* Rb2MnPdCl6 (P4/mmm), transition: Néel: PBE force theorem, Monte Carlo force-theorem Neel temperature 429 K
* KInBr3 (No. 147): r²SCAN V/N 34.8 Å3/atom
* Hf3Co2Si3 (No. 63): PBE V/N 15.2 Å3/atom
* FeB-type ThSi: r²SCAN bulk modulus 99 GPa
* NaCaN (No. 216): r²SCAN magnetic moment per atom 0.00 μB/atom
* kesterite Cu2MnSnSe4: r²SCAN highest magnetic moment on any atom 4.25 μ_B, magnetization 0.00 T, min(E_non-FM) − EFM -9 meV per magnetic atom
* KAuS2 (C2/m): r²SCAN formation energy from the elements -0.66 eV per atom
* Mn3Pt2 (No. 139): PBE V/N 14.2 Å3/atom
* BaCa2F6 (No. 71): HSE06 calculated smallest direct gap 8.95 eV, ρ 3.91 g/cm3, energy above the lowest-energy combination of other phases 51 meV per atom
* cinnabar HgTe (P3121): HSE06 with spin-orbit coupling HSE06 band gap including spin-orbit coupling 0.90 eV, HSE06 spin-splitting energy ΔE at the VBM 54 meV, Rashba parameter at the valence band maximum (HSE06) 0.68 eV Å, uniaxial share of the spin texture around the valence band maximum, calculated with HSE06 41 %, overall proportion of VBM spin polarization along one axis from HSE06 41 %, HSE06 spin splitting at the conduction band minimum 4 meV [measured: HgTe (zincblende, F-43m): band gap = 0.0 eV (298 K, zero-gap, direct)]
* CsBrF6 (R-3): GW (G₀W₀@r²SCAN) calculated Eg 7.42 eV
* brucite-type Fe(OH)2, compare: mixture: PBE equilibrium volume V0 (GGA-PBE) 8.63 Å3/atom, PBE formation energy -0.890 eV per atom, largest atom-resolved magnetic moment from GGA-PBE 3.43 μ_B [measured: formation enthalpy = -569 kJ/mol (C6 type, 298.15 K); Fe(OH)2 (Cmcm): volume = 7.45 Å³/atom (diffraction)]